Calculated properties

* Na3Cu3As2 (R-3m): r2SCAN meta-GGA net spin moment 0.00 μB/atom
* Ti2CN (R-3m): r2SCAN meta-GGA r2SCAN resistivity of a square wire of width 8 nm at room temperature 24.1 μΩ cm
* SrI2 (strontium iodide) (Pnma): r2SCAN, of the electrons alone n_max − n_min 0.032, refractive index 1.894; vs measured: SrI2 (Pbca): refractive index = 2.05 (at 435 nm, Eu-doped)
* Rh3Pb2Sn (P6/mmm): r2SCAN meta-GGA heat of formation -0.21 eV atom⁻¹
* RaCO3 (radium carbonate) (R3m): r2SCAN, of the electrons alone, at long wavelengths refractive index 1.655, n_max − n_min 0.171
* Cd2As3I (C2/c): a calculation of effective masses (r2SCAN on HSE06's structure, without spin-orbit coupling) minimum eigenvalue of the hole effective-mass tensor 0.45 m_0, largest principal effective mass of holes 1.15 m_0, separation ΔE between the top valence band and the next lower band at the hole band edge 0.62 eV, minimum energy separation to the next conduction band for states near the CBM 0.81 eV, closest approach in energy of the top valence band to the next lower band around the VBM 0.38 eV, direction-averaged effective mass of electrons or holes, whichever is heavier (r2SCAN) 0.71 m_0
* Na5LuW4O16 (I4_1/a): r2SCAN meta-GGA (remark: without LO-TO splitting) top zone-centre optical mode 955 1/cm; vs measured: highest zone-centre phonon = 935 cm⁻¹ (powder, ATR-FTIR)
* BaTe2O5 (P2_1/c): r2SCAN meta-GGA atomic volume 17.9 Å³ per atom
* Hg3V2O8 (P2_1/c): r2SCAN meta-GGA theoretical energy band gap 2.76 eV
* La6PbSn (Fm-3m): r2SCAN meta-GGA atomic volume 32.6 Å³ per atom
* ilmenite-type magnesium metastannate: vdW-DF3-opt2 net spin moment 0.00 μB/atom
* Gd2S3-type Sc2O3 (Pnma): Boltzmann equation in r2SCAN proportion of κ_L due to wave-like phonon tunnelling at room temperature (Boltzmann equation, r2SCAN) 21 %, lattice thermal conductivity (κ_xx + κ_yy + κ_zz)/3 at room temperature in r2SCAN 4.08 W/(m K), ratio of maximum to minimum directional lattice thermal conductivity at room temperature from the Boltzmann transport equation with the r2SCAN functional 2.70, minimum principal component of κ_ph(300 K) from the BTE at the r²SCAN level 2.36 W/(m K), average phonon linewidth-to-frequency ratio at room temperature from the Boltzmann transport equation with r2SCAN 3.5 %; vs measured: Sc2O3 (bixbyite, Ia-3): thermal conductivity = 16.5 W/(m K) (303 K, undoped)